{"compound": "orthorhombic TiPt5", "space_group": "Cmmm", "method": "DFT (r2SCAN)", "remark": "without LO-TO splitting", "highest zone-center phonon [cm⁻¹]": 226}
{"compound": "Sc4Bi2AsTe", "space_group": "Cmmm", "method": "DFT (r2SCAN)", "remark": "without LO-TO splitting", "highest zone-center phonon [cm⁻¹]": 253}
{"compound": "orthorhombic AgPdO2", "space_group": "Pmmm", "method": "PET-OMAD-S (machine-learned potential)", "bulk modulus [GPa]": 129}
{"compound": "triclinic PbCd5Te3S3", "space_group": "P1", "method": "DFT (PBEsol)", "longitudinal speed of sound in a polycrystal [km/s]": 3.240, "transverse speed of sound in a polycrystal [km/s]": 1.442, "elastic Debye temperature [K]": 155.6}
{"compound": "CoPt3", "space_group": "C2/m", "method": "HSE12s", "density of states within about 0.2 eV of the Fermi level [states/eV per atom]": 0.445, "spin polarisation near the Fermi level [%]": -40.55, "largest spin moment on one atom [μB]": 2.624, "measured": "CoPt3 (Pm-3m): ordered moment = 1.64 μB (for Co, polarized neutron diffraction)"}
{"compound": "Ba2AuO2F", "space_group": "R-3m", "method": "PET-OMAD-S (machine-learned potential)", "shear modulus (Hill average) [GPa]": 9.55, "Young's modulus (Hill average) [GPa]": 26.79, "elastic constant C11 [GPa]": 75.39, "elastic constant C12 [GPa]": 54.19, "elastic constant C13 [GPa]": 38.57, "elastic constant C33 [GPa]": 40.68}
{"compound": "monoclinic gallia", "system": "[010] axis strained uniaxially by +1%", "method": "evGW0@r2SCAN", "theoretical band gap [eV]": 4.67, "measured": "unstrained Ga2O3 (C2/m): band gap = 4.9 eV (direct)"}
{"compound": "orthorhombic GaAl2P2Sb", "space_group": "Imm2", "method": "PET-OMat-S (machine-learned potential)", "formation energy [eV per atom]": -0.37}
{"compound": "SrMgCdN2", "space_group": "I4mm", "method": "DFT (r2SCAN)", "density [g/cm³]": 4.827, "mean distance to the nearest neighbour [Å]": 2.138, "lattice constant a [Å]": 3.618, "lattice constant c [Å]": 13.27, "mean distance from the Cd site to its 2 nearest neighbours [Å]": 2.048}
{"compound": "ilmenite-type MgGeO3", "space_group": "R-3", "system": "-1% uniaxial strain along [0001]", "method": "mBEEF", "remark": "doubtful: the differences between the cells may be largely numerical noise or rounding", "volume [Å³ per atom]": 9.6, "measured": "unstrained MgGeO3 (R-3): volume = 9.67 Å³/atom (diffraction)"}
{"compound": "monoclinic yttrium orthoniobate (YNbO4)", "space_group": "P2/c", "system": "external pressure of 7.5 GPa", "method": "PET-OMAD-S (machine-learned potential)", "volume [Å³ per atom]": 11.5, "measured": "YNbO4 (C2/c) at ambient pressure: volume = 12.22 Å³/atom (diffraction)"}
{"compound": "tetragonal Ag2ZnSnTe4", "space_group": "I-4", "method": "DFT-LDA", "volume [Å³ per atom]": 30.6}
{"compound": "tetragonal Ca2MoSeO8", "space_group": "I-4", "method": "DFT-LDA", "bulk modulus [GPa]": 100}
{"compound": "orthorhombic tridymite (SiO2)", "space_group": "C2221", "system": "at 4.5 GPa", "method": "r2SCAN+D3(BJ)", "volume [Å³ per atom]": 12.5, "measured": "SiO2 (C2221) at ambient pressure: volume = 15.08 Å³/atom (diffraction)"}
{"compound": "cubic perovskite CaNbO3", "method": "MACE-MPA-0 (machine-learned potential)", "longitudinal speed of sound in a polycrystal [km/s]": 7.824, "transverse speed of sound in a polycrystal [km/s]": 3.801, "elastic Debye temperature [K]": 538.4}
{"compound": "tetragonal Mg5S4Te", "space_group": "I-4m2", "method": "DFT-LDA", "lowest optical phonon at the zone centre (negative if imaginary) [cm⁻¹]": 48.04, "mean electronic relative permittivity": 4.590, "long-wavelength refractive index (mean over directions)": 2.143, "birefringence (extraordinary less ordinary index)": -0.003}
{"compound": "Be2CuInS4", "space_group": "I-42m", "method": "DFT (r2SCAN)", "hole mass (harmonic mean over directions) [m_e]": 0.605}
{"compound": "monoclinic Ba2LaTaO6", "space_group": "C2/m", "system": "external pressure of 2.5 GPa", "method": "ωB97X", "theoretical smallest direct gap [eV]": 10.39}
{"compound": "orthorhombic BaLa2O4", "space_group": "Cmcm", "method": "DFT (PBEsol)", "lowest optical phonon at the zone centre (negative if imaginary) [cm⁻¹]": 29.99, "mean lattice thermal conductivity at 300 K [W/(m K)]": 3.005, "mean lattice thermal conductivity at 300 K with a single isotope of each element [W/(m K)]": 3.008}
{"compound": "tetragonal Nb3In", "space_group": "P4/mmm", "method": "r2SCAN+SOC", "volume [Å³ per atom]": 18.8, "measured": "Nb3In (Pm-3n): volume = 18.64 Å³/atom (diffraction)"}
{"compound": "PdAuIn2", "space_group": "P4/mmm", "system": "at 5 GPa", "method": "vdW-DF3-opt2", "theoretical band gap [eV]": 0.00}
{"compound": "trigonal La3In2Al", "space_group": "P-3m1", "method": "DFT (PBEsol)", "lowest optical phonon at the zone centre (negative if imaginary) [cm⁻¹]": 59.94}
{"compound": "rhombohedral InAl7As5P3", "space_group": "R3m", "method": "PBE0+SOC", "theoretical band gap [eV]": 1.88}
{"compound": "SrGa2", "space_group": "P6/mmm", "method": "r2SCAN+SOC", "theoretical band gap [eV]": 0.00}
{"compound": "tetragonal Zr2VRh", "space_group": "P4/mmm", "system": "using the Ta2VRh cell parameters", "method": "PET-OMat-S (machine-learned potential)", "remark": "without LO-TO splitting", "highest zone-center phonon [cm⁻¹]": 253}
{"compound": "La3GaO", "space_group": "P4/mmm", "method": "DFT (PBEsol)", "elastic constant C33 [GPa]": 54.52, "elastic constant C44 [GPa]": 43.77, "Drude plasma energy (mean over directions) [eV]": 4.309, "Drude plasma energy (in the basal plane) [eV]": 4.706, "Drude plasma energy (along c) [eV]": 3.377, "resistivity times mean free path, ρλ (mean over directions) [10⁻¹⁶ Ω m²]": 12.21}
{"compound": "tetragonal Hf2CuSn", "space_group": "P4/mmm", "method": "hybrid DFT (HSE06)", "remark": "without LO-TO splitting", "highest zone-center phonon [cm⁻¹]": 191}
{"compound": "rhombohedral ScAgSSe", "space_group": "R3m", "method": "PET-MAD-S 1.6 (machine-learned potential)", "formation energy [eV per atom]": -1.38}
{"compound": "trigonal SrCa2P2", "space_group": "P-3m1", "method": "DFT (r2SCAN)", "electron effective mass [electron masses]": 0.74}
{"compound": "tetragonal zinc titanium nitride (ZnTiN2)", "space_group": "I-42d", "method": "DFT (PBEsol)", "formation energy [eV per atom]": -0.93}
{"compound": "orthorhombic K2TlI3", "space_group": "Immm", "method": "DFT (r2SCAN)", "static dielectric constant": 8.5}
{"compound": "tetragonal YTiIr2Al", "space_group": "I-4m2", "method": "hybrid DFT (HSE06)", "volume [Å³ per atom]": 18.3}